{"formula": "rhombohedral AuIn2", "sg": "R-3m, No. 166", "xc": "HSE06 hybrid DFT", "volume [Å3/atom]": 24, "experimental value": "AuIn2 (Fm-3m): volume 22.91 Å³/atom (diffraction)"}
{"formula": "super-Cmcm InSb", "case": "+1.2% axial strain in the [100] direction", "xc": "HSE06 hybrid DFT", "volume [Å3/atom]": 28, "experimental value": "unstrained InSb (F-43m): volume 33.85 Å³/atom (diffraction)"}
{"formula": "tetragonal Pd2HfGe2", "sg": "I4/mmm, No. 139", "xc": "PET-OMat-S (machine-learned potential)", "volume [Å3/atom]": 17}
{"formula": "Ti2CGe MAX phase", "sg": "P63/mmc, No. 194", "case": "biaxially strained by +1% in the (10-10) plane", "xc": "r2SCAN meta-GGA", "volume [Å3/atom]": 13}
{"formula": "tetragonal YZr2N3", "sg": "I4/mmm, No. 139", "case": "biaxially strained by -1% in the (001) plane", "xc": "HSE06 hybrid DFT", "volume [Å3/atom]": 12}
{"formula": "SnSi2", "sg": "I41/amd", "case": "-1.5% biaxial strain in the (001) plane", "xc": "PET-OMat-S (machine-learned potential)", "volume [Å3/atom]": 25}
{"formula": "tetragonal NaAlPo2", "sg": "I4/mcm, No. 140", "xc": "DFT (PBEsol)", "volume [Å3/atom]": 30}
{"formula": "orthorhombic SnSiO4", "sg": "Cmmm, No. 65", "case": "biaxially strained by +2% in the (010) plane", "xc": "rigid-ion Morse (force field)", "volume [Å3/atom]": 10}